DFT results

- LiNO₃ [R3̄c, no. 167], +0.5% uniaxial strain along [11-20]: PBEsol+D3(BJ) volume 9.2 Å³/atom
- ZrTiO4 [P-4m2], at 20 GPa: TPSS volume 9.7 Å³/atom
- InAlPSb [R3m, no. 160]: MACE-MPA-0 (machine-learned potential) volume 27.9 Å³/atom
- Al₂NP [R3m, no. 160]: PBE volume 15.3 Å³/atom
- Cs₂LiSbBr₆ [Amm2, no. 38]: PBE volume 38.0 Å³/atom
- ordered MoSe₀.₅Te₁.₅ [P3m1, no. 156], -1% uniaxial strain along [11-20]: PBE+D3(BJ) volume 22.8 Å³/atom
- NiCu [Cmmm], at 9 GPa: PBE volume 10.8 Å³/atom
- ZnTe [P6₂22, no. 180]: PBE+D3 volume 26.0 Å³/atom [observed: ZnTe (F-43m): volume 28.22 Å³/atom (diffraction)]
- CoPtCu₆ [P6̄m2, no. 187], +0.75% biaxial strain in the (0001) plane: EAM (force field) volume 11.8 Å³/atom
- YSc₂N₃ [I4/mmm, no. 139], +1.6% biaxial strain in the (001) plane: BLYP volume 13.4 Å³/atom
- PtTl₂ [I4/mcm, no. 140]: LDA volume 21.3 Å³/atom [observed: volume 21.58 Å³/atom (diffraction)]
- MgCd5Te6 [P3m1]: r2SCAN volume 35.0 Å³/atom
- Y₂C₃ [I4̄3d, no. 220], -0.5% uniaxial strain along [111]: PET-OMat-S (machine-learned potential) volume 14.0 Å³/atom
- ZrAg [Pm3̄m, no. 221]: PET-MAD-S 1.6 (machine-learned potential) volume 20.4 Å³/atom [observed: ZrAg (P4/nmm): volume 19.85 Å³/atom (diffraction)]
- HfGeO4 [Pnc2]: PBE (remark: doubtful) volume 10.9 Å³/atom [observed: HfGeO4 (I41/a): volume 10.34 Å³/atom (diffraction)]
- Au: PET-OMat-S (machine-learned potential) volume 17.9 Å³/atom [observed: volume 16.96 Å³/atom (diffraction)]
- In₂NAs [Pmn2₁, no. 31]: r2SCAN volume 21.1 Å³/atom
- Ga7P4As3 [R3], -0.5% biaxial strain in the (0001) plane: PBEsol volume 21.0 Å³/atom
- matlockite-type LaOI: PBE volume 29.4 Å³/atom [observed: volume 26.12 Å³/atom (diffraction)]
- Mg₃H₄O₅ [P3̄m1, no. 164], +1% uniaxial strain along [1-100]: r²SCAN+D3(BJ) volume 8.1 Å³/atom
- Fe₃O₅ [Amm2, no. 38]: MACE-MPA-0 (machine-learned potential) (remark: doubtful) volume 12.0 Å³/atom
- alpha-MoGe₂, +1.2% uniaxial strain along [100]: PET-OMAD-S (machine-learned potential) volume 15.5 Å³/atom [observed: unstrained MoGe2 (Pnma): volume 15.65 Å³/atom (diffraction)]
- Cs5RbI6 [P-3m1]: PBEsol volume 54.5 Å³/atom
- BSbO4 [I41/amd]: r²SCAN+D3(BJ) volume 8.9 Å³/atom
- Ga₂AlN₂As [P3m1, no. 156]: PBEsol volume 14.3 Å³/atom
- Mo3P [I-42m]: r2SCAN volume 14.5 Å³/atom [observed: volume 14.46 Å³/atom (173 K, diffraction)]
- ordered Sn₀.₂Si₀.₈C [R3m, no. 160], +2.4% biaxial strain in the (11-20) plane: PBEsol volume 11.9 Å³/atom
- TaSi₃C₂Ge₂ [Pm, no. 6]: SevenNet-l3i5 (machine-learned potential) volume 15.7 Å³/atom
- HgCdOSe [P3m1]: PBEsol volume 22.0 Å³/atom
- ordered Sc₀.₈Al₀.₂N [R3̄m, no. 166], +2.4% biaxial strain in the (0001) plane: PET-OMAD-S (machine-learned potential) volume 11.0 Å³/atom
- Sr₂InVO₆ [Fm3̄m, no. 225]: MACE-MPA-0 (machine-learned potential) volume 13.1 Å³/atom
- Pd₇Se₂ [P2₁/c, no. 14], -3.6% biaxial strain in the (010) plane: r2SCAN volume 15.5 Å³/atom [observed: unstrained Pd7Se2 (P21/c): volume 15.45 Å³/atom (diffraction)]